First-principles data

| crystal | symmetry | case | measured | method | remark | result |
|---|---|---|---|---|---|---|
| Zn2SiGeSe6 | R3 | - | - | DD-r2SCANH | - | calculated E_gap 1.06 eV |
| zinc-blende cadmium monoxide | - | - | - | r2SCAN | - | average lattice thermal conductivity at 300 K 16.58 W/(m·K); orientation-averaged phonon thermal conductivity at 300 K for isotopically pure material 17.22 W/(m·K) |
| Rb4Li2BiSb | Amm2 | - | - | r2SCAN | without LO-TO splitting | highest phonon wavenumber at q = 0 (without LO–TO splitting) 427 1/cm |
| SrSi2 | P4332 | - | band gap = 0.04 eV (infrared optical conductivity) | PBEsol | - | calculated E_gap 0.00 eV |
| W3MoC2Si2 | P3m1 | - | - | PET-OMat-S (machine-learned potential) | - | formation enthalpy 0.00 eV atom⁻¹ |
| SnAgCa₂ | #123 | - | - | PET-OMAD-S (machine-learned potential) | - | lowest zone-center optical phonon frequency (negative if imaginary) 73.69 1/cm |
| PtSrTeO₆ | #149 | - | - | PBEsol | - | formation enthalpy -1.50 eV atom⁻¹ |
| chalcopyrite zinc germanium diphosphide | #122 | biaxially strained by -1% in the (110) plane | - | HSE06 | - | lowest zone-center optical phonon frequency (negative if imaginary) 98.58 1/cm |
| AgAu₃ | #25 | at 4.5 GPa | - | EAM (force field) | - | lowest zone-center optical phonon frequency (negative if imaginary) 56.76 1/cm |
| Mg2VTaN4 | P2/m | on the lattice of Mg2TiTaN4 | - | MS-PBEl | - | density of states within about 0.2 eV of the Fermi energy 0.218 states/eV per atom; spin polarisation of the electronic states near the Fermi level 64.03 %; largest on-site spin moment 1.578 μB |
| Zr2Ti3VO2 | Imm2 | -3.6% uniaxial strain along [010], other dimensions held | - | HSE12s | - | calculated E_gap 0.00 eV |
| AgSr₂ | #139 | - | - | PET-OMAD-S (machine-learned potential) | - | formation enthalpy -0.15 eV atom⁻¹ |
| ordered Zn₀.₅Hg₀.₅Se₀.₂₅Te₀.₇₅ | #25 | - | - | HSE06 | - | frequency of the highest optical mode at Γ in the computed cell 176.6 1/cm |
| ReCoB2 | Amm2 | - | - | HSEsol | - | density of states within about 0.2 eV of the Fermi energy 0.368 states/eV per atom; ⟨v_F⟩ 4.136 10⁵ m/s; Voigt–Reuss–Hill shear modulus 165.4 GPa; E_VRH 432.0 GPa; isotropic Poisson ratio (VRH) 0.306; polycrystalline longitudinal elastic wave velocity v_l 6.808 km s⁻¹ |
| Cu₃Ag₂ | #12 | - | - | PBEsol | without LO-TO splitting | highest phonon wavenumber at q = 0 (without LO–TO splitting) 207 1/cm |
| Al₂W₃TaTi₄ | #99 | - | - | PBEsol | - | elastic stiffness c33 240.6 GPa; elastic stiffness c44 62.79 GPa; isotropic Poisson ratio (VRH) 0.324; polycrystalline longitudinal elastic wave velocity v_l 5.007 km s⁻¹; transverse wave speed c_T in a polycrystalline solid 2.557 km s⁻¹; elastic Debye temperature θ_D 339.1 K |